Simulation summary

GGA-PBE predicts that NaTl-type CdLi has a volume of 18.9 Å³/atom.
PET-OMat-S (machine-learned potential) predicts that ordered Si1.5Ge0.5C [P3m1, no. 156] (at 2 GPa) has a volume of 13.0 Å³/atom.
PBE+U predicts that Zr2NiLiF11 [C2/m, no. 12] has a volume of 13.8 Å³/atom.
PBE+D3(BJ) gives Ga2TeSe [R3m] (at 1 GPa) a volume of 26.3 Å³/atom.
LDA gives SnHfO4 [I41md, no. 109] (at 15 GPa) a volume of 11.3 Å³/atom.
GGA-PBEsol gives LaH2F [P4/mmm] a volume of 24.4 Å³/atom.
GGA-PBEsol gives TiSiC2 [P63mc, no. 186] (-1.5% biaxial strain in the (0001) plane) a volume of 11.3 Å³/atom.
MACE-MPA-0 (machine-learned potential) predicts that ordered NaBr0.75Cl0.25 [Pm-3m, no. 221] (+1% biaxial strain in the (001) plane) has a volume of 27.0 Å³/atom.
GGA-PBEsol predicts that gamma-potassium carbonate has a volume of 15.7 Å³/atom. Experiment gives it a volume of 15.66 Å³/atom (diffraction).
MACE-MPA-0 (machine-learned potential) gives Zr2PbBaO6 [Pmm2, no. 25] (-2% biaxial strain in the (001) plane) a volume of 15.1 Å³/atom.
revPBE gives rutile niobium dioxide [P42/mnm, no. 136] (at 4 GPa) a volume of 11.9 Å³/atom. When NbO2 (I41/a) at ambient pressure is measured, the volume is 11.72 Å³/atom (diffraction).
SevenNet-l3i5 (machine-learned potential) gives epsilon-iron monosilicide (+0.8% biaxial strain in the (001) plane) a volume of 11.1 Å³/atom.
EAM (force field) gives Al5Ag2Co [P-3m1, no. 164] (remark: doubtful: it relaxed to a cell whose proportions differ from the given one's by over 8%) a volume of 16.1 Å³/atom.
GGA-PBE predicts that VTaCSi [R3m, no. 160] (+2.25% biaxial strain in the (0001) plane) has a volume of 13.3 Å³/atom.
GGA-PBEsol gives lanthanum yttrium oxide [P3m1, no. 156] (-1.5% biaxial strain in the (10-10) plane) a volume of 14.5 Å³/atom.
GGA-PBEsol gives L12 FeNi3 [Pm-3m] (+0.5% uniaxial strain along [111]) a volume of 10.6 Å³/atom. Experimentally, unstrained FeNi3 (Pm-3m) has a volume of 11.14 Å³/atom (diffraction).
GGA-PBEsol predicts that CuPt-ordered Ga2AsSb [R3m] (+3% uniaxial strain along [0001]) has a volume of 26.3 Å³/atom.
GGA-PBEsol gives orthorhombic tridymite (SiO2) [C2221] a volume of 15.4 Å³/atom. Measurements on it find a volume of 15.08 Å³/atom (diffraction).
GGA-PBE predicts that Ga2CO [P-6m2] has a volume of 12.0 Å³/atom.
PET-OMAD-S+D3(BJ) (machine-learned potential) predicts that PbYPI2 [P-6m2, no. 187] has a volume of 38.9 Å³/atom.
GGA-PBEsol gives ZnHfO3 [R32, no. 155] (+1.5% uniaxial strain along [0001]) a volume of 11.7 Å³/atom.
PBE+D3(BJ) predicts that MoWV2S8 [Pmm2, no. 25] (-1.5% biaxial strain in the (010) plane) has a volume of 16.4 Å³/atom.
GGA-PBE gives BiSbAs2O10 [P-1, no. 2] a volume of 14.8 Å³/atom.
GGA-PBE gives ZrHfPb2O6 [P4/mmm, no. 123] a volume of 14.5 Å³/atom.